Computed values

compound & space group & theory & remark & volume [Å³/atom] & observed \\
\hline
dilithium metasilicate & Cmc2$_1$ & PBEsol & - & 9.8 & volume 9.83 Å³/atom (298 K, diffraction) \\
Sc5Ge3 & P63/mcm & PBEsol & - & 19.5 & - \\
α-Sn$_2$Hg$_3$K$_2$S$_8$ & - & r2SCAN & - & 28.4 & volume 27.20 Å³/atom (293 K, diffraction) \\
RbYTe$_2$O$_6$ & Pnma & vdW-DF3-opt2 & - & 17.4 & volume 17.90 Å³/atom (298 K, diffraction) \\
Sn$_3$HgCs$_2$S$_8$ & P2$_1$2$_1$2$_1$ & r2SCAN0 & - & 32.0 & volume 30.25 Å³/atom (293 K, diffraction) \\
beta-strontium carbodiimide & R$\bar{3}$m & revTPSS & - & 17.4 & volume 17.12 Å³/atom (293 K, diffraction) \\
dilithium tetraborate & I4$_1$cd & optB88-vdW & - & 8.9 & volume 8.85 Å³/atom (diffraction) \\
europium orthophosphate & P2$_1$/c & revPBE & - & 12.8 & volume 11.73 Å³/atom (diffraction) \\
SiS2-type beryllium dichloride & - & BLYP & it relaxed far from the starting structure & 75.7 & volume 22.58 Å³/atom (diffraction) \\
Pb$_2$VO$_8$Se$_2$Cl & P2$_1$ & BEEF-vdW & - & 17.1 & volume 15.75 Å³/atom (293 K, diffraction) \\
tetragonal zircon BiVO4 & I41/amd & PBE+U & - & 14.8 & volume 14.63 Å³/atom (diffraction) \\
cubic strontium dichloride & - & HSE06+D3 & - & 27.4 & volume 28.23 Å³/atom (diffraction) \\
Mn5Si3-type Y$_5$Si$_3$ & - & B3LYP & - & 25.2 & - \\
α-manganese monoarsenide & P6$_3$/mmc & r2SCANh & - & 18.4 & MnAs (Pnma): volume 16.73 Å³/atom (diffraction) \\
alpha-dysprosium sesquisulfide & - & vdW-DF2 & - & 23.2 & volume 21.38 Å³/atom (diffraction) \\
half-Heusler NiYSb & - & r2SCAN+rVV10 & - & 20.9 & volume 20.96 Å³/atom (diffraction) \\
alpha-vanadium hemicarbide & - & BEEF-vdW & - & 10.9 & volume 10.99 Å³/atom (diffraction) \\
chalcopyrite AgFeSe2 & I-42d & vdW-DF-cx & - & 23.0 & - \\
K2Si2O5 & Cc & MACE-MPA-0 (a learned potential that was trained on PBE), at its own relaxed structure and not DFT's & - & 16.1 & volume 15.15 Å³/atom (150 K, diffraction) \\
B2 RhHo & - & AM05 & - & 18.9 & volume 19.26 Å³/atom (diffraction) \\
chalcopyrite magnesium silicon diphosphide & I$\bar{4}$2d & LDA & - & 20.3 & volume 20.65 Å³/atom (diffraction) \\
fcc metallic rhodium & - & BEEF-vdW & - & 14.3 & volume 13.75 Å³/atom (diffraction) \\
Ta4AlC3 & P63/mmc & optB86b-vdW & - & 12.7 & volume 12.64 Å³/atom (293 K, diffraction) \\
rocksalt strontium monotelluride & Fm$\bar{3}$m & r2SCANh & - & 37.7 & - \\
kesterite CZGeS & - & BEEF-vdW & - & 19.5 & - \\
CsBi4Te6 & C2/m & r2SCAN0 & - & 37.8 & volume 36.49 Å³/atom (293 K, diffraction) \\
alpha-Cd3P2 & P42/nmc & r2SCAN0 & - & 23.6 & Cd3P2 (Pn-3m): volume 22.25 Å³/atom (diffraction) \\
Heusler MnCo$_2$Ge & - & HSE06 & - & 12.7 & - \\
NaCl-type thulium monoarsenide & - & revTPSS & - & 23.0 & volume 23.28 Å³/atom (diffraction) \\
cubic perovskite rubidium cobalt trifluoride & - & AM05 & - & 13.8 & - \\
CsGdHgSe3 & Cmcm & r2SCAN & - & 32.3 & volume 30.58 Å³/atom (153 K, diffraction) \\
C15 Ru$_2$La & Fd$\bar{3}$m & LDA & - & 17.9 & volume 19.10 Å³/atom (diffraction) \\